Calculated properties

formula, symmetry, theory, result, experimental value
PdBaH₂Cl₈, "P1̄, #2", r2SCAN+rVV10, electron mass (at 11° from b) 2.1 m_e; electron mass (at 29° from [1−11]) 14 m_e; electron mass (at 21° from [10−1]) 38 m_e, -
WP₂, "Cmc2₁, #36", r2SCAN, bulk modulus 198 GPa, bulk modulus 234 GPa (equation-of-state fit to compression data)
Bi2NpMoO8, C2/m, r2SCAN+U, site moments (Np) 1.13 μB; site moments (Mo) 1.09 μB, -
In₂Mg₂CaBa, "P3̄m1, #164", r2SCAN, width of hyperbolic range 0.00 eV; mean interband ε2 from 800 to 2500 nm 26, -
Al₅Rh₃La₂, "Ibam, #72", r2SCAN, bulk modulus 108 GPa, -
Al₅Zn, "P4/mmm, #123", r2SCAN, shear modulus 41.1 GPa; Young's modulus 107 GPa; Poisson ratio 0.31; density 3.53 g/cm³; hydrostatic bulk modulus 92.4 GPa; universal anisotropy index 0.01, -
ZnAuPdBa, "R3m, #160", r2SCAN, interband ε2 (0.5 eV) 55; interband ε2 (0.75 eV) 59; interband ε2 (1 eV) 34; interband ε2 (1.25 eV) 21; interband ε2 (1.5 eV) 15; interband ε2 (2 eV) 8.3, -
MoRh4Zn3, P4/mmm, r2SCAN, resistivity times mean free path along worst axis 24.5 ×10⁻¹⁶ Ω m², -